SiO2 in I4/mmm; DFT-PBEsol; a-axis length: 8.961 angstrom; c-axis length: 5.244 angstrom; ρ: 1.896 g/cc; average nearest-neighbor distance: 1.607 angstrom; shortest interatomic distance involving Si: 1.605 angstrom; vs experiment: SiO2 (amorphous, fused quartz): density = 2200 kg/m³ (298 K)
Ga4PAsSb2 in Cm, -0.8% biaxial strain in the (001) plane; DFT-PBEsol; a-axis length: 13.53 angstrom; cell parameter along the b axis: 4.094 angstrom; c-axis length: 7.177 angstrom; ρ: 5.328 g/cc; average nearest-neighbor distance: 2.453 angstrom; minimum distance from As to its nearest neighbors: 2.450 angstrom
SnCdS₂ in P4/mmm, #123; DFT-r2SCAN; a-axis length: 3.981 angstrom; c-axis length: 5.620 angstrom; ρ: 5.504 g/cc; average nearest-neighbor distance: 2.810 angstrom; minimum distance from Sn to its nearest neighbors: 2.810 angstrom; first-shell Sn bond distance (max.): 2.815 angstrom
InGaAl₄N₆ in Cm, #8, -1.5% axial strain in the [010] direction; DFT-PBEsol; a-axis length: 11.73 angstrom; cell parameter along the b axis: 3.138 angstrom; c-axis length: 7.614 angstrom; ρ: 4.615 g/cc; average nearest-neighbor distance: 1.910 angstrom; minimum distance from N to its nearest neighbors: 1.863 angstrom
cubic GeTe; DFT-r2SCAN; a-axis length: 5.970 angstrom; ρ: 6.249 g/cc; average nearest-neighbor distance: 2.985 angstrom; vs experiment: a = 6.01 Å (rocksalt), density = 6.16 g/cm³ (cubic, 298 K)
MgCdZn2O4 in R3m; DFT-PBEsol; a-axis length: 3.287 angstrom; c-axis length: 32.87 angstrom; ρ: 5.370 g/cc; average nearest-neighbor distance: 1.986 angstrom; minimum distance from Zn to its nearest neighbors: 1.957 angstrom; first-shell Zn bond distance (max.): 2.003 angstrom
Li₃Cu₃PAs in P3m1, #156, -1% axial strain in the [11̄00] direction; DFT-PBEsol; a-axis length: 4.044 angstrom; c-axis length: 7.460 angstrom; ρ: 4.947 g/cc; average nearest-neighbor distance: 2.398 angstrom; minimum distance from As to its nearest neighbors: 2.391 angstrom; first-shell As bond distance (max.): 2.733 angstrom
KNdTe₂ in R3̄m, #166; DFT-PBEsol; a-axis length: 4.545 angstrom; c-axis length: 24.25 angstrom; ρ: 5.037 g/cc; average nearest-neighbor distance: 3.230 angstrom; vs experiment: a = 4.578, c = 24.439 Å (diffraction)
Nb₄VSe₈ in P6₃/mmc, #194, at 4 GPa; DFT-r2SCAN; a-axis length: 6.884 angstrom; c-axis length: 12.53 angstrom; ρ: 6.808 g/cc; average nearest-neighbor distance: 2.532 angstrom; minimum distance from Se to its nearest neighbors: 2.503 angstrom; first-shell Se bond distance (max.): 2.606 angstrom; vs experiment: Nb4VSe8 (Co1/4NbSe2 type, P63/mmc) at ambient pressure: c = 12.66 Å (powder)
CePbAl₂O₆ in R32, #155, biaxially strained by -2.4% in the (0001) plane; DFT-PBE; a-axis length: 5.273 angstrom; c-axis length: 13.33 angstrom; ρ: 7.717 g/cc; average nearest-neighbor distance: 1.991 angstrom; minimum distance from Ce to its nearest neighbors: 2.267 angstrom; first-shell Ce bond distance (max.): 2.267 angstrom
WMoO6 in P4mm; DFT-PBEsol; a-axis length: 5.304 angstrom; c-axis length: 3.964 angstrom; ρ: 5.596 g/cc; average nearest-neighbor distance: 1.817 angstrom
MnRh2O4 in Fd-3m; PBE+U; a-axis length: 8.725 angstrom; vs experiment: a = 8.613 Å (powder, diffraction)